Computed values

Formula	Space group	Case	Theory	Remark	Result	observed
CoMnSi₂	#123	-	PBEsol	-	computed VBM–CBM gap 0.00 eV	-
Mg6RhIn2	P-62m	-	MS1	-	computed VBM–CBM gap 0.00 eV	-
Ac₂SeSBr₂	#115	under biaxial strain of +1.5% in the (001) plane	r2SCAN	-	static dielectric constant ε0 14.0	-
Al₂TeS₄	#12	-	RS-DDH+SOC	-	computed VBM–CBM gap 2.68 eV	-
Al₅RhW₄	#83	-	PBEsol	-	computed VBM–CBM gap 0.00 eV	-
NaAl2S3I	Cm	-2.25% biaxial strain in the (001) plane, other dimensions held	r2SCAN	-	elastic strain energy 7.061 meV/atom; ⟨σ∥⟩ (tension positive) -1.986 GPa	-
CdZn₂HgTe₄	#6	-	PBEsol	-	aggregate compressional wave velocity VP 3.301 km/s; S-wave velocity of the polycrystalline material 1.692 km/s; Debye temperature derived from elastic moduli 179.8 K	-
AlGa₄PSb₄	#160	-	HISS	doubtful	computed VBM–CBM gap 0.23 eV	-
Mg3Cd4S5Se2	R3m	on the lattice of Mg3Zn4S5Se2	r2SCAN0+SOC	-	computed VBM–CBM gap 3.87 eV	-
Ag₄SrBa₃Te₆	#8	-	AM05	-	computed lowest direct bandgap 1.216 eV	-
kesterite SnZnAg₂S₄	-	-	PET-MAD-S 1.6 (machine-learned potential)	-	lowest optical phonon frequency at Γ (imaginary shown as negative) 33.91 cm^-1	-
InAl2N3	I-4m2	-	r2SCAN	-	volume 12.0 Å^3/atom	-
Hg₃Cd₄MgSe₈	#156	lattice fixed to that of MgCd₄Hg₃S₈	PBEsol	doubtful: the gap is so narrow that the bands may be crossed or inverted	computed lowest direct bandgap 0.071 eV	-
Al₅Mo	#167	-	r2SCAN	-	a-axis lattice constant 4.901 Å; c-axis length 26.23 Å; density 4.216 g/cm3; ⟨dNN⟩ 2.713 Å	a = 4.951, c = 26.23 Å (diffraction); Al5Mo (phase not stated): density = 3.981 g/cm³ (X-ray)
MnCo2Sn	Fm-3m	-3% uniaxial strain along [110]	r2SCAN	-	D(E) averaged from about 0.2 eV below to about 0.2 eV above EF 0.409 states/eV per atom; mean Fermi velocity ⟨vF⟩ 5.014 10⁵ m/s; near-EF spin polarization 24.82 %; largest on-site spin moment 3.434 Bohr magnetons; elastic strain energy 9.103 meV/atom; uniaxial stress (tension positive) -7.371 GPa	unstrained MnCo2Sn (L2_1, Fm-3m): ordered moment = 4 μB (for Mn)
ordered W₀.₂₅Mo₀.₇₅S₂	#187	shear strain of +2.25% between the [11̄00] and [0001] directions	PET-OMAD-S+D3(BJ) (machine-learned potential)	-	lowest optical phonon frequency at Γ (imaginary shown as negative) 19.86 cm^-1	-
Ga₃NiHf₂	#166	-	HSE06	-	computed VBM–CBM gap 0.00 eV	-
Mg2Si	Fm-3m	+2% biaxial strain in the (001) plane	HSE06	-	volume 21.8 Å^3/atom	unstrained Mg2Si (Fm-3m): volume = 21.22 Å³/atom (diffraction)
V₂RbCsN₄	#216	-2% axial strain in the [110] direction	LDA	-	elastic strain energy 2.482 meV/atom; uniaxial stress (tension positive) -2.289 GPa	-
BiNi₄In₄Sb₃	#215	-	LAK	doubtful: it includes the strain energy of another functional's geometry	ΔE_mix vs. F4̄3m InNiSb and F4̄3m InNiBi 2.711 meV/atom	-
V6PdSb	Pm-3	-	LDA	-	D(E) averaged from about 0.2 eV below to about 0.2 eV above EF 1.813 states/eV per atom; largest on-site spin moment 0.000 Bohr magnetons	-
ZrPt2Se6	P-3m1	-	rVV10	-	D(E) averaged from about 0.2 eV below to about 0.2 eV above EF 0.144 states/eV per atom; GH 27.30 GPa; isotropic Young's modulus in the Voigt–Reuss–Hill (VRH) scheme 68.21 GPa; C11 134.3 GPa; C12 39.64 GPa; C13 23.34 GPa	-
Si₅C	#119	under biaxial strain of +1.5% in the (001) plane	HSE06	doubtful	computed lowest direct bandgap 0.225 eV	-
AlTa₂B	#194	-	PET-OMat-S (machine-learned potential)	-	formation energy per atom -0.45 eV/atom	-